compound, symmetry, case, functional, remark, result, experiment
ZrTe2 (zirconium telluride), R-3m, -, DFT-LDA, without LO-TO splitting, maximum zone-center phonon frequency (no LO-TO splitting) 218 cm⁻¹, -
cubic SrWO3, -, -, r2SCAN meta-GGA, -, density of states within about 0.4 eV of the Fermi energy 0.331 states/eV per atom; highest Gamma-point phonon wavenumber of the calculated cell 722.8 cm⁻¹, -
Pd-In-Hf-Ga compound Pd6In3HfGa2, Cmmm, -, DFT-LDA, -, calculated bandgap energy 0.00 eV, -
cubic perovskite SrSiO3, -, -, GAM, -, V/N 10.2 Å3/atom, "SrSiO3 (C2/c): volume 14.92 Å³/atom (293 K, diffraction)"
Si2CGe, Pmn21, +1.2% uniaxial strain along [010], HSE06 hybrid DFT, -, calculated bandgap energy 0.00 eV, -
SrNbNO2, P4mm, -, PBEsol+DMFT, -, calculated bandgap energy 2.30 eV, "SrNbNO2 (perovskite, I4/mcm): band gap 1.8 eV (powder, UV-vis diffuse reflectance spectroscopy)"
Sc3In2Al2N7 (scandium indium aluminum nitride), R-3m, -, r2SCAN meta-GGA, -, hole effective mass (harmonic mean over directions) 0.587 m_0, -
CaZrSi2O7, C2, -, MACE-MPA-0 (machine-learned potential), -, V/N 12.9 Å3/atom, volume 12.38 Å³/atom (diffraction)
Sc3CuGaAl2Ge2, Amm2, -, DFT (PBEsol), -, bulk modulus B 99 GPa, -
ZrSnO4 (zirconium tin oxide), C2/m, -, DFT (PBEsol), -, V/N 14.5 Å3/atom, -
SiSn, Imm2, at 1 GPa, r2SCAN meta-GGA, -, cell parameter a 4.229 Å; lattice parameter b 7.313 Å; c-axis lattice parameter 7.277 Å; density ρ 4.332 g/cm³; avg. NN distance rNN 2.470 Å; min. Si–1NN distance 2.361 Å, -
LaSI, R-3m, -, r2SCAN+rVV10, -, V/N 35.2 Å3/atom, -